First-principles data

yttrium monochloride in R-3m; r2SCAN (remark: doubtful: a missing or small moment may come from starting with too little spin, or none); lowest optical phonon at the zone centre (negative if imaginary) 46.20 cm⁻¹
Nb2V3Fe in R-3m, -3% biaxial strain in the (0001) plane; SevenNet-l3i5 (machine-learned potential); lowest optical phonon at the zone centre (negative if imaginary) 118.5 cm⁻¹
SnRu₂Zr in Fm-3m, (001) in-plane biaxial strain of +1%, no out-of-plane cell relaxation; HISS (remark: doubtful); computed band gap 0.74 eV
GaIn₃AsSb₃ in R3m; PET-OMat-S (machine-learned potential); energy of formation -0.13 eV per atom
aluminum selenide in Cc, -2% biaxial strain parallel to (001); HSE06; computed band gap 2.93 eV [measured: unstrained Al2Se3 (Cc): band gap 3.1 eV]
barium germanate in P2₁2₁2₁; r2SCAN; volume 17.1 Å³ per atom
NbNi4Ga in C2/m, -2% biaxial strain in the (010) plane; r2SCAN; density of states within about 0.2 eV of the Fermi level 0.562 states/eV per atom; energy relative to the unstrained cell 5.549 meV/atom; mean in-plane stress, positive in tension -3.915 GPa
gallium(II) sulfide in R3m; HSE06+D3(BJ); computed smallest direct gap 2.770 eV [measured: GaS (P63/mmc): smallest direct gap 3.05 eV]
AlIn₂N₃ in P3m1; revM11; computed smallest direct gap 6.781 eV
yttrium monotelluride in P4/nmm, cell parameters taken from ScTe; r2SCAN+SOC; density of states within about 0.2 eV of the Fermi level 0.461 states/eV per atom; mean Fermi velocity 5.323 10⁵ m/s
Ba3Sc2ZrS7O2 in C2/m; HSE06; volume 22.4 Å³ per atom
B3 titanium nitride; r2SCAN; volume 12.0 Å³ per atom [measured: TiN (Fm-3m): volume 9.51 Å³/atom (diffraction)]
InAl2P3 in Imm2, at 1 GPa; DD-RSH-CAM; computed band gap 2.26 eV
Sn₂LaKO₆ in C2/m; r2SCAN; volume 18.7 Å³ per atom
ZrRuIr6 in P4/mmm; MACE-MPA-0 (machine-learned potential); energy of formation -0.32 eV per atom
B7N2P4As in R3m; OFR2 (remark: doubtful: it includes the strain energy of another functional's geometry); energy of formation -0.24 eV per atom
BiSbOS₂ in P4/nmm, (001) in-plane biaxial strain of +3%, no out-of-plane cell relaxation; rSCAN; computed smallest direct gap 0.470 eV
AgCuB₂S₄ in I-4; HSE06 (remark: doubtful: it includes the strain energy of another functional's geometry); energy of mixing from CuBS2 and AgBS2 in the I-42d structure 27.06 meV/atom
Al₄GaN₂P₃ in I-4m2, +0.8% biaxial strain parallel to (001); PET-OMat-S (machine-learned potential); volume 16.1 Å³ per atom
Sn₂WZrSe₈ in C2/m; BEEF-vdW; volume 27.8 Å³ per atom
AsTe2 in C2/m; LDA (remark: without LO-TO splitting); top optical phonon 202 cm⁻¹
W₃Si₂Ge₄ in C2; SG4; energy of formation -0.14 eV per atom
TiZn₂GeO₆ in R3; PBEsol; mean electron mass 1.57 electron masses
GaCo₄Fe₃ in P4/mmm; HISS; net moment 1.94 μB per atom